DFT results

| formula | space group | case | measured | theory | remark | result |
|---|---|---|---|---|---|---|
| rhombohedral Li₂LuO₆Cl | R-3 | at 8 GPa | - | vdW-DF2 | - | calculated smallest direct gap 1.110 eV |
| trigonal In₂Ga₅AlN₈ | P3m1 | - | - | r²SCAN | doubtful: two programs disagree under PBEsol | formation energy -0.57 eV per atom |
| PdGaAl | F-43m | - | - | vdW-DF3-opt2 | without LO-TO splitting | highest Γ-point phonon frequency 245 1/cm |
| tetragonal Sc₂AlN₃ | I4/mmm | at 4.5 GPa | - | GAM | - | lowest Γ-point phonon frequency excluding acoustic modes (imaginary reported as negative) 54.78 1/cm |
| rhombohedral BiAsSe₃ | R3m | - | - | HSE06+D3(BJ) | - | calculated energy band gap 0.55 eV |
| tetragonal MoPb₂ | I4/mcm | - | - | HSE06 | - | θ_D from the mean sound velocity 287.4 K |
| monoclinic Hg₂Ge₂Bi₃As | C2 | - | - | r²SCAN | - | density 8.166 g/cm^3; mean distance to the closest neighbouring atom 2.635 Å; a-axis length 13.66 Å; lattice parameter b 6.354 Å; length of lattice vector c 6.516 Å; angle between the a and c axes of the conventional cell 116.1 deg |
| orthorhombic YCo₂Ge₂ | Fmmm | - | - | HSE06 | - | DOS near E_F (about ±0.4 eV) 0.258 states/eV per atom |
| monoclinic Rb₃BAs₂ | C2/c | at 3 GPa | Rb3BAs2 (C2/c) at ambient pressure: volume = 34.62 Å³/atom (diffraction) | r²SCAN | - | mean atomic volume 30.6 Å3/atom |
| LiO | P-62m | - | LiO (P63/mmc): density = 2.26 g/cm³ | r²SCAN | - | a-axis length 5.307 Å; length of lattice vector c 3.953 Å; density 2.371 g/cm^3; mean distance to the closest neighbouring atom 1.759 Å |
| monoclinic BiSbGeO₅ | Cm | uniaxially strained by +0.8% along [001] | - | HSE06 | - | calculated smallest direct gap 3.590 eV; total energy per atom referenced to zero strain 0.337 meV atom⁻¹; σ_uniaxial (tensile > 0) 0.920 GPa |
| rhombohedral Hg₃ZnSTe₃ | R3m | +1.2% (11-20) biaxial strain | - | HSE06 | - | calculated smallest direct gap 0.438 eV; total energy per atom referenced to zero strain 2.126 meV atom⁻¹; average in-plane stress (σ_xx + σ_yy)/2 (tensile > 0) 0.906 GPa |
| PtB | Pnma | on the lattice of NiB | - | PBEsol | - | calculated energy band gap 0.00 eV |
| cubic Zn₇P | Fm-3m | - | - | r²SCAN | - | density 6.976 g/cm^3; mean distance to the closest neighbouring atom 2.740 Å; a-axis length 7.749 Å; mean distance d_avg of the 12 nearest atoms from the Zn site 2.740 Å |
| hexagonal Ti₄ZnInN₂ | P-6m2 | uniaxially strained by -2% along [1-100] | - | r²SCAN | without LO-TO splitting | highest Γ-point phonon frequency 617 1/cm |
| SrCa2Ga4 | Immm | +3.6% biaxial strain in the (001) plane, other dimensions held | - | PET-OMAD-S (machine-learned potential) | - | total energy per atom referenced to zero strain 16.77 meV atom⁻¹; average in-plane stress (σ_xx + σ_yy)/2 (tensile > 0) 2.754 GPa |
| scheelite-type ScVO₄ | - | +2% (110) biaxial strain | - | PBEsol | - | total energy per atom referenced to zero strain 3.330 meV atom⁻¹; average in-plane stress (σ_xx + σ_yy)/2 (tensile > 0) 2.610 GPa |
| tetragonal MgCdPt₂In₂ | P-4m2 | +2% (001) biaxial strain | - | r²SCAN | - | DOS near E_F (about ±0.2 eV) 0.408 states/eV per atom; average in-plane stress (σ_xx + σ_yy)/2 (tensile > 0) 2.324 GPa |
| K4IBrCl2F4 | Amm2 | -4.5% biaxial strain in the (001) plane, other dimensions held | - | r²SCAN | - | mean distance to the closest neighbouring atom 2.416 Å; d_min(Cl–first shell) 2.217 Å; longest Cl bond length in the first coordination shell 2.591 Å |
| Sc4InC2S | P-6m2 | - | - | HISS | - | DOS near E_F (about ±0.2 eV) 0.099 states/eV per atom |
| trigonal CaZn₂P₂ | P-3m1 | - | thermal conductivity = 3.3 W/(m K) (295 K, experimental lattice thermal conductivity) | r²SCAN | - | lowest Γ-point phonon frequency excluding acoustic modes (imaginary reported as negative) 91.94 1/cm; direction-averaged lattice contribution to the thermal conductivity at 300 K 6.769 W/mK; lattice thermal conductivity perpendicular to the c axis at 300 K 7.545 W/mK; lattice contribution to the c-axis thermal conductivity at 300 K 5.217 W/mK; average κ_L at 300 K (isotopically pure) 6.996 W/mK |
| orthorhombic CrFeCoGaC | Pmmm | - | - | r²SCAN | - | net spin moment 0.92 Bohr magnetons per atom |
| trigonal Na₂ThSb₂ | P-3m1 | - | - | HSE06 | - | calculated energy band gap 1.22 eV |
| tetragonal LaAgZnAl₂ | I-4m2 | - | - | BLYP | - | mean atomic volume 22.2 Å3/atom |